DFT results

formula & symmetry & case & experiment & theory & remark & result \\
\hline
Fe2AsCl & #187 & - & - & PBE & doubtful: it includes the strain energy of another functional's geometry & formation energy 0.10 eV per atom \\
PtWS4 & #10 & - & - & LDA (VWN) & - & density of states within about 0.2 eV of the Fermi level 0.476 states/eV per atom \\
ordered Li2AuSi0.5Sn0.5 & #160 & - & - & PBEsol & - & volume 15.1 Å³ per atom \\
AgCuO & #63 & (100) biaxial strain, ε = -1.5% & - & PET-OMat-S (machine-learned potential) & - & volume 13.9 Å³ per atom \\
NbWTe4 & #187 & under uniaxial strain of +2% in the [1-100] direction & - & rev-vdW-DF2 & - & lattice constant a 3.651 Å; lattice constant c 13.82 Å; density 8.300 g/cm³; mean distance to the nearest neighbour 2.770 Å; shortest distance from Te to its first shell of neighbours 2.748 Å; longest distance from Te to its first shell of neighbours 2.807 Å \\
CsRbZrF6 & #164 & under uniaxial strain of -1.5% in the [1-100] direction & - & MACE-MPA-0 (machine-learned potential) & - & volume 20.4 Å³ per atom \\
L11 NiCu & - & - & - & AM05 & - & magnetic moment 0.08 μB per atom \\
HfSnTi2O8 & P2 & - & - & PBEsol & - & shear modulus (Hill average) 49.00 GPa; Young's modulus (Hill average) 135.1 GPa; Poisson's ratio (Hill average) 0.378; longitudinal speed of sound in a polycrystal 6.614 km/s; transverse speed of sound in a polycrystal 2.929 km/s \\
PtP2 (platinum diphosphide) & #15 & fixed NiP2 cell & - & HSEsol & - & calculated smallest direct gap 0.552 eV \\
InGaZnO4 (indium gallium zinc oxide) & #160 & under uniaxial strain of -1% in the [0001] direction & unstrained InGaZnO4 (R-3m): band gap 3.27 eV (powder, optical gap) & PBEsol & - & calculated smallest direct gap 1.183 eV \\
double perovskite Ba2MgWO6 & Fm-3m & -1.5% uniaxial strain along [001] & unstrained Ba2MgWO6 (complex perovskite, Fm-3m): static permittivity 19 (at microwave frequency) & PBE & - & static dielectric constant 23.3 \\
GaBNAs & Pmn21 & on the lattice of GaBNP & - & HSE06 & - & calculated band gap 1.17 eV \\
Mo2ZrN3 & P-3m1 & - & - & PBE & - & volume 10.8 Å³ per atom \\
VTeSe & P3m1 & on the lattice of NiTeSe & - & LDA & - & density of states within about 0.2 eV of the Fermi level 0.865 states/eV per atom; mean Fermi velocity 2.154 10⁵ m/s; spin polarisation near the Fermi level 65.53 %; largest spin moment on one atom 1.148 μB \\
ordered Ge0.5Si0.5O2 & #5 & at 6 GPa & - & PBE0@PBE & - & calculated band gap 7.11 eV \\
Ir15Al4 & #123 & - & - & PBEsol & - & volume 14.4 Å³ per atom \\